First-principles data

| Crystal | Space group | Theory | Mean atomic volume [Å³/atom] | lab value |
|---|---|---|---|---|
| indium yttrium nitride (In3YN4) | P2_1/m | r2SCAN | 13.2 | - |
| polar orthorhombic zirconia | - | rigid-ion Morse (force field) | 11.4 | volume = 11.28 Å³/atom (diffraction) |
| In2Ga4As3P3 | Cm | SevenNet-l3i5 (machine-learned potential) | 24.0 | - |
| ordered Sn0.375Si0.5Ge0.125 | Cm | PBE | 26.3 | - |
| ordered AlSb0.25As0.75 | P-43m | PBE | 25.1 | - |
| rhombohedral barium titanate | - | PET-MAD-S 1.6 (machine-learned potential) | 13.0 | volume = 12.84 Å³/atom (diffraction) |
| K4HgAsP | R3m | PET-MAD-S 1.6 (machine-learned potential) | 36.8 | - |
| tetragonal lead titanate | - | PBEsol | 12.6 | volume = 12.68 Å³/atom (298 K, diffraction) |
| zirconium tungsten ruthenium silicide (Zr3WRu2Si3) | Amm2 | PBE | 16.3 | - |
| TiInO3 | R3c | MACE-MPA-0 (machine-learned potential) | 11.8 | - |
| InAl2P2As | Imm2 | PET-OMAD-S (machine-learned potential) | 22.8 | - |
| YTaBr7Cl | P1 | LDA | 29.4 | - |
| L10 PdAu | P4/mmm | PET-MAD-S 1.6 (machine-learned potential) | 16.3 | - |
| Mg2SO | P4/mmm | PBEsol | 13.8 | - |
| ScInAlGaN4 | Imma | PBEsol | 10.4 | - |
| barium indium oxide (Ba3In2O6) | I4/mmm | PBEsol | 17.1 | volume = 17.33 Å³/atom (diffraction) |
| GaH3 | Fd-3m | r2SCAN | 12.2 | - |
| W2Mo2S5Se3 | Cm | PBE+D3(BJ) | 18.3 | - |
| K2BiSbO6 | R3 | PBE | 17.0 | - |
| vanadium nickel silicide (VNiSi) | F-43m | MACE-MPA-0 (machine-learned potential) | 13.7 | - |
| Ba2CaHfZr2O9 | Amm2 | SevenNet-l3i5 (machine-learned potential) | 14.9 | - |
| B2 YCu | - | PET-OMAD-S (machine-learned potential) | 20.1 | - |
| ordered Hf0.5Ti0.5B | Pmn2_1 | PBEsol | 11.6 | - |
| indium antimonide-I | - | SevenNet-0 (machine-learned potential) | 36.5 | volume = 34.12 Å³/atom (diffraction) |